Calculated properties

Crystal & Space group & System & expt. & Theory & Remark & Result \\
\hline
B1 FeO & - & +2.4% (111) biaxial strain, out-of-plane dimension fixed & FeO (Fm-3m): ordered moment 4.03 μB (for Fe, for the composition Fe₀.₉₉O, at 8 K, by neutron diffraction, on a powder) & DFT-PBEsol & - & mean density of states in a window of roughly ±0.2 eV centred on E$_{F}$ 0.650 states/eV per atom; Fermi-surface average of v$_{F}$ 3.004 10⁵ m/s; near-E$_{F}$ spin polarization -99.51 %; largest on-site spin moment 3.547 Bohr magnetons; energy relative to the unstrained structure 14.57 meV per atom; mean in-plane stress σ$_{∥}$ (positive = tensile) 9.587 GPa \\
Au$_{2}$Sb & Fd-3m & - & - & DFT-PBEsol & - & calculated E$_{g}$ 0.00 eV \\
Tl3AsSe2S & Cm & -1.6% uniaxial strain along [001] & - & PBE0@PBE & - & calculated direct band gap 2.076 eV \\
NiPd$_{2}$PtGe$_{2}$ & P-4m2 & - & - & DFT-PBEsol & - & E$_{f}$ -0.50 eV per atom \\
ZnMgO$_{2}$ & R-3m & uniaxial strain ∥ [1-100]: -1% & - & rigid-ion Morse (force field) & - & energy relative to the unstrained structure 0.805 meV per atom; longitudinal stress in uniaxial tension (+) or compression (−) -2.779 GPa \\
hexagonal ZrBaSe$_{3}$ & - & - & - & PET-OMat-S (machine-learned potential) & - & average volume per atom 29.0 Å³/atom \\
β-quartz SiO$_{2}$ & - & pressure: 6 GPa & SiO2 (β-quartz, P6222) at ambient pressure: density 2.533 g/cm³ & DFT-PBEsol & - & density ρ 2.509 g cm⁻³; average nearest-neighbor distance 1.602 Å; min. NN distance for Si 1.602 Å \\
Sn$_{2}$Ag$_{3}$Ni$_{3}$ & Pmm2 & uniaxial strain ∥ [001]: +1.6% & - & MACE-MPA-0 (machine-learned potential) & - & average volume per atom 16.2 Å³/atom \\
Ga2AlP3 & P3m1 & +0.5% biaxial strain in the (11-20) plane & - & PBE0@PBE & - & calculated E$_{g}$ 2.93 eV \\
InCuTe$_{2}$ & P4/mmm & - & InCuTe2 (I-42d): volume 29.33 Å³/atom (diffraction) & PBE+D3 & - & average volume per atom 25.5 Å³/atom \\
CsCl-type AlRu & - & - & - & rev-vdW-DF2 & without LO-TO splitting & top zone-centre optical mode 308 cm^-1 \\
TiHfO$_{4}$ & I-4m2 & -1% (001) biaxial strain & - & LDA+U & - & energy relative to the unstrained structure 2.303 meV per atom; mean in-plane stress σ$_{∥}$ (positive = tensile) -2.964 GPa \\
Ru$_{2}$YGe$_{2}$ & I4/mmm & - & - & PBEsol+U & - & mean density of states in a window of roughly ±0.2 eV centred on E$_{F}$ 0.552 states/eV per atom \\
Mo$_{3}$NbS$_{7}$Se & P3m1 & pressure: 4 GPa & - & PBE+D3(BJ) & - & calculated E$_{g}$ 0.00 eV \\
SnHfS$_{3}$O & Cm & uniaxial strain ∥ [010]: +3.6% & - & HSE06@PBE & - & calculated E$_{g}$ 1.46 eV \\
InScY$_{2}$N$_{4}$ & P2/m & - & - & MACE-MPA-0+D3(BJ) (machine-learned potential) & - & bulk modulus K 174 GPa \\
AlIn$_{6}$P$_{5}$As$_{2}$ & R3m & +1.5% (0001) biaxial strain & - & DFT-PBEsol & - & energy relative to the unstrained structure 4.433 meV per atom; mean in-plane stress σ$_{∥}$ (positive = tensile) 1.942 GPa \\
V$_{2}$CO & P-6m2 & - & - & DFT-PBE & doubtful & mean density of states in a window of roughly ±0.2 eV centred on E$_{F}$ 0.155 states/eV per atom \\
Ni$_{2}$LuB$_{2}$C & I4/mmm & uniaxial strain ∥ [110]: -0.75% & unstrained Ni2LuB2C (I4/mmm): a = 3.463 Å (298 K) & DFT-PBEsol & - & a 3.419 Å; lattice parameter c 10.50 Å; density ρ 8.818 g cm⁻³; average nearest-neighbor distance 1.831 Å; shortest bond length from Lu to its first coordination sphere 2.408 Å; maximum first-shell Lu–neighbour separation r$_{max}$ 2.428 Å \\
Hf1 Nb1 O4 & R$\bar{3}$m, No. 166 & - & - & DFT-PBE & - & density ρ 8.704 g cm⁻³; average nearest-neighbor distance 2.177 Å; a 3.552 Å; lattice parameter c 17.57 Å; mean bond length between the Nb site and its 8 nearest neighbours 2.174 Å \\
PbSi4C5 & I-4 & - & - & DFT-PBEsol & - & bulk modulus K 194 GPa \\
Al$_{2}$BiLaO$_{6}$ & I-42m & uniaxial strain ∥ [100]: -0.75% & - & PET-OMat-S (machine-learned potential) & - & average volume per atom 11.0 Å³/atom \\
ZrHf$_{3}$O$_{8}$ & I-42m & - & - & DFT-PBE & - & electron band mass 0.88 m₀ \\
ScGaN2 & R-3m & on the lattice of ScInN2 & - & revPBE & - & electron band mass 0.57 m₀ \\
In$_{5}$PSb$_{4}$ & R3m & shear strain of +2.25% between the [0001] and [1-100] directions & - & DFT-PBE & doubtful & mean density of states in a window of roughly ±0.2 eV centred on E$_{F}$ 0.047 states/eV per atom \\
MgZnF4 & I41/amd & at 7.5 GPa & - & PBE+D3 & doubtful & harmonic average of the effective mass of holes over crystal directions 2.304 m₀ \\
Sn2CGe & P-4m2 & - & - & DFT (r2SCAN) & - & calculated E$_{g}$ 0.00 eV \\
Mg3ZnO4 & Pm-3m & - & - & PBE+D3(BJ) & - & relative total energy (P3m1 phase taken as zero) -89.93 meV per atom \\
zinc-blende AgCl & - & - & AgCl (Fm-3m): highest zone-centre phonon 119 cm⁻¹ (25 K, far-infrared reflection) & DFT-PBE & without LO-TO splitting & top zone-centre optical mode 121 cm^-1 \\
Cd$_{3}$STe$_{2}$ & Cm & -1.2% (001) biaxial strain & - & DFT (r2SCAN) & - & calculated direct band gap 0.678 eV \\
AuBeSb & P63mc & - & - & PET-MAD-S 1.6 (machine-learned potential) & - & E$_{f}$ 0.06 eV per atom \\
TaNb3N4 & P3m1 & at 3 GPa & - & DFT (LDA) & - & mean density of states in a window of roughly ±0.2 eV centred on E$_{F}$ 0.541 states/eV per atom \\